Simulation summary

* NaGaGe2O6 (space group C2/c): HSE06 hybrid DFT computed minimum direct band gap 5.05 eV, computed fundamental gap including spin–orbit effects 4.80 eV
* NaLuCl₄ (space group #60): HSE06 hybrid DFT computed minimum direct band gap 6.62 eV, computed fundamental gap including spin–orbit effects 6.56 eV, density 3.35 g/cc, signed distance to the hull of all other phases (positive above) 5 meV per atom
* tetragonal BaO2 (space group I4/mmm): HSE06 hybrid DFT computed minimum direct band gap 3.84 eV, computed fundamental gap including spin–orbit effects 3.83 eV
* Ba₂CoTeO₆ (space group #164): HSE06 hybrid DFT computed minimum direct band gap 3.29 eV
* BiTiRuO₆ (space group #149): HSE06 hybrid DFT computed minimum direct band gap 1.67 eV
* AlSiCN (space group #31): HSE06 hybrid DFT computed minimum direct band gap 4.75 eV
* SrAlSiN3 (space group P21): HSE06 hybrid DFT computed minimum direct band gap 4.75 eV
* Nb₂O₂(S₂O₅)(SO₃)₂ (space group #7): r2SCAN meta-GGA computed minimum direct band gap 2.25 eV
* Ga₄Al₂O₉ (space group #165): HSE06 hybrid DFT computed minimum direct band gap 5.70 eV
* Gd3Ga5O12 (space group Ia-3d): HSE06 hybrid DFT computed minimum direct band gap 5.17 eV, computed fundamental gap including spin–orbit effects 5.14 eV; vs measured: band gap 5.7 eV (garnet, 298 K)
* MgSO₃ (magnesium sulphite) (space group #62): HSE06 hybrid DFT computed minimum direct band gap 6.68 eV
* Be₂InSbN₄ (space group #31): HSE06 hybrid DFT computed minimum direct band gap 2.70 eV
* Ag₂CdSiSe₃S (space group #7): HSE06 hybrid DFT computed minimum direct band gap 2.06 eV, computed fundamental gap including spin–orbit effects 1.90 eV
* BaZr₂O₅ (space group #62): r2SCANh computed minimum direct band gap 5.50 eV, computed fundamental gap including spin–orbit effects 5.30 eV, density 5.35 g/cc, signed distance to the hull of all other phases (positive above) 89 meV per atom
* Cu2GaAlTe4 (space group I-4): HSE06 hybrid DFT computed minimum direct band gap 1.71 eV; vs measured: Cu2GaAlTe4 (alloy, I-42d): band gap 1.65 eV (film, optical absorption)
* CoAs₂O₆ (space group #162): HSE06 hybrid DFT computed minimum direct band gap 4.03 eV